DFT results

Q: What does HSE06 give for rhombohedral MnNa3K3Br8 in R-3m?
A: The max. abs. magnetic moment per Mn atom (within atomic spheres) is 4.60 Bohr magnetons.

Task: estimate the HSE06 result for tetragonal NiK2F5 in P4/mmm.
Answer: max. abs. magnetic moment per Ni atom (within atomic spheres) 0.85 Bohr magnetons

Task: estimate the HSE06 result for monoclinic PtAc2NaO6 in P21/c.
Answer: max. abs. magnetic moment per Pt atom (within atomic spheres) 0.38 Bohr magnetons and max. abs. magnetic moment per O atom (within atomic spheres) 0.11 Bohr magnetons

Q: What does HSE06 give for tetragonal HgCuF4 in I4/mcm?
A: The max. abs. magnetic moment per Cu atom (within atomic spheres) is 0.81 Bohr magnetons.

Q: What does HSE06 give for monoclinic CaCo2P2O8 in C2/c?
A: The max. abs. magnetic moment per Co atom (within atomic spheres) is 2.64 Bohr magnetons.

Task: estimate the HSE06 result for monoclinic W2AlMnO8 in Pc.
Answer: max. abs. magnetic moment per Mn atom (within atomic spheres) 4.07 Bohr magnetons and max. abs. magnetic moment per W atom (within atomic spheres) 0.36 Bohr magnetons

Q: What does HSE06 give for monoclinic V3O4F2 in P21?
A: The max. abs. magnetic moment per V atom (within atomic spheres) is 1.49 Bohr magnetons.

Q: What does HSE06 give for Cs2VPoSe2 in C2/m?
A: The max. abs. magnetic moment per V atom (within atomic spheres) is 0.85 Bohr magnetons.

Task: estimate the HSE06 result for monoclinic CuC2N8·H2O in C2/c.
Answer: max. abs. magnetic moment per Cu atom (within atomic spheres) 0.74 Bohr magnetons

Task: estimate the HSE06 result for orthorhombic NiAg2F5 in Pbam.
Answer: max. abs. magnetic moment per Ni atom (within atomic spheres) 1.77 Bohr magnetons, max. abs. magnetic moment per Ag atom (within atomic spheres) 0.33 Bohr magnetons and max. abs. magnetic moment per F atom (within atomic spheres) 0.20 Bohr magnetons

Task: estimate the HSE06 result for triclinic AmV2P4O14 in P-1.
Answer: max. abs. magnetic moment per Am atom (within atomic spheres) 6.13 Bohr magnetons and max. abs. magnetic moment per V atom (within atomic spheres) 1.74 Bohr magnetons

When FeNiNa2F7 (Imma) is measured, the ordered moment is 4.93 μB (for Fe, 4.2 K, neutron powder diffraction) and the ordered moment is 2.2 μB (weberite, for Ni).
Q: What does HSE06 give for FeNiNa2F7 weberite?
A: The max. abs. magnetic moment per Fe atom (within atomic spheres) is 4.12 Bohr magnetons and the max. abs. magnetic moment per Ni atom (within atomic spheres) is 1.74 Bohr magnetons.

Task: estimate the HSE06 result for brownmillerite-type Co2La2O5.
Answer: max. abs. magnetic moment per Co atom (within atomic spheres) 2.54 Bohr magnetons

Task: estimate the HSE06 result for CsScCrCl6 in C2.
Answer: max. abs. magnetic moment per Cr atom (within atomic spheres) 3.45 Bohr magnetons

Task: estimate the HSE06 result for tetragonal Cr2CdYO8 in I-4m2.
Answer: max. abs. magnetic moment per Cr atom (within atomic spheres) 0.78 Bohr magnetons

Task: estimate the HSE06 result for trigonal RuCaLiF6 in P-31c.
Answer: max. abs. magnetic moment per Ru atom (within atomic spheres) 0.67 Bohr magnetons

Task: estimate the HSE06 result for trigonal Na2BaMnP2O8 in P-3m1.
Answer: max. abs. magnetic moment per Mn atom (within atomic spheres) 4.27 Bohr magnetons

Task: estimate the HSE06 result for Ag2PbNiCl8 in P2/m.
Answer: max. abs. magnetic moment per Ni atom (within atomic spheres) 1.67 Bohr magnetons, max. abs. magnetic moment per Ag atom (within atomic spheres) 0.25 Bohr magnetons and max. abs. magnetic moment per Cl atom (within atomic spheres) 0.16 Bohr magnetons

Task: estimate the HSE06 result for monoclinic Mn2F7 in C2/c.
Answer: max. abs. magnetic moment per Mn atom (within atomic spheres) 2.85 Bohr magnetons

Q: What does HSE06 give for CaAg5F8 in I-4?
A: The max. abs. magnetic moment per Ag atom (within atomic spheres) is 0.59 Bohr magnetons.

Q: What does HSE06 give for Sr2YMn2O7 in P21/m?
A: The max. abs. magnetic moment per Mn atom (within atomic spheres) is 3.12 Bohr magnetons.

Q: What does HSE06 give for monoclinic SnCoF4 in C2?
A: The max. abs. magnetic moment per Co atom (within atomic spheres) is 2.63 Bohr magnetons.

Q: What does HSE06 give for monoclinic NiPt2O6As in C2/c?
A: The max. abs. magnetic moment per Ni atom (within atomic spheres) is 1.65 Bohr magnetons and the max. abs. magnetic moment per O atom (within atomic spheres) is 0.15 Bohr magnetons.

Q: What does HSE06 give for orthorhombic MoTaO4 in Cmmm?
A: The max. abs. magnetic moment per Mo atom (within atomic spheres) is 1.68 Bohr magnetons.

Task: estimate the HSE06 result for triclinic VCuO3F in P-1.
Answer: max. abs. magnetic moment per Cu atom (within atomic spheres) 0.77 Bohr magnetons

As measured, CsCrI3 (Pbcn) has an ordered moment of 3.16 μB (β, for Cr, 1.2 K, neutron diffraction).
Q: What does HSE06 give for CsCrI3 in Pbcn?
A: The max. abs. magnetic moment per Cr atom (within atomic spheres) is 3.70 Bohr magnetons.

Q: What does HSE06 give for monoclinic NiZn2TeO6 in C2/c?
A: The max. abs. magnetic moment per Ni atom (within atomic spheres) is 1.69 Bohr magnetons.

Task: estimate the HSE06 result for monoclinic CeCa2RbCl8 in P2/m.
Answer: max. abs. magnetic moment per Ce atom (within atomic spheres) 0.98 Bohr magnetons

Task: estimate the HSE06 result for Li2CeCoF8 in Cmmm.
Answer: max. abs. magnetic moment per Co atom (within atomic spheres) 2.62 Bohr magnetons

Q: What does HSE06 give for hexagonal W2Rb3Cl9 in P63/mmc?
A: The max. abs. magnetic moment per W atom (within atomic spheres) is 1.60 Bohr magnetons.

Task: estimate the HSE06 result for monoclinic GaFeLa2O6 in P21/c.
Answer: max. abs. magnetic moment per Fe atom (within atomic spheres) 4.03 Bohr magnetons and max. abs. magnetic moment per O atom (within atomic spheres) 0.10 Bohr magnetons

Q: What does HSE06 give for MgMoF6 in R-3?
A: The max. abs. magnetic moment per Mo atom (within atomic spheres) is 1.13 Bohr magnetons.